First-principles data

LDA predicts that Fe10Ga5Sn (Immm, orthorhombic) (remark: doubtful: it includes the strain energy of another functional's geometry) has a formation energy of -0.06 eV/atom. r2SCAN predicts that In3Al2N3As2 (Cm, monoclinic) has a formation energy of -0.41 eV/atom. LDA predicts that Ga5AlN2As4 (Cm, monoclinic) (remark: doubtful: it includes the strain energy of another functional's geometry) has a formation energy of -0.29 eV/atom. When TiCo2Ge (Fm-3m) is measured, the formation enthalpy is -237.2 kJ/mol (powder, 298 K, high-temperature direct synthesis calorimetry). r2SCAN gives TiCo2Ge (P42/mmc, tetragonal) a formation energy of -0.31 eV/atom. RPA@r2SCAN gives TiSe2 (R-3m, rhombohedral) a formation energy of -1.19 eV/atom. rMS-RPBEl predicts that Ti2VMoS8 (Pmm2) (remark: doubtful: it includes the strain energy of another functional's geometry) has a formation energy of -0.89 eV/atom. r2SCAN predicts that Cs4KCuO2S (P4/mmm, tetragonal) has a formation energy of -1.17 eV/atom. PBEsol gives YInAl2O6 (Cm, monoclinic) a formation energy of -2.71 eV/atom. HSE06 predicts that WNi4Al (F-43m, cubic) (remark: doubtful) has a formation energy of 0.02 eV/atom. r2SCAN+SOC gives CsRbPdSe2 (C2/m, monoclinic) (ordered C2/m structure with 43% unlike-atom pairs) (remark: doubtful: it includes the strain energy of another functional's geometry) a formation energy of -1.05 eV/atom. vdW-DF3-opt1 predicts that TiPdSi (Pnma) has a formation energy of -0.86 eV/atom. OFR2 gives YPd2Zn (Pmma, orthorhombic) (remark: doubtful: it includes the strain energy of another functional's geometry) a formation energy of -0.66 eV/atom. vdW-DF-cx predicts that ScAsO4 (P21/c, monoclinic) (remark: doubtful: it includes the strain energy of another functional's geometry) has a formation energy of -2.19 eV/atom. BEEF-vdW predicts that SnGeSSe3 (P3m1, trigonal) has a formation energy of -0.21 eV/atom. SevenNet-l3i5 (machine-learned potential) gives BaPbHf2O6 (Fm-3m, cubic) a formation energy of -2.96 eV/atom. r2SCAN predicts that Ni6ZnSn (P-6m2) has a formation energy of -0.10 eV/atom.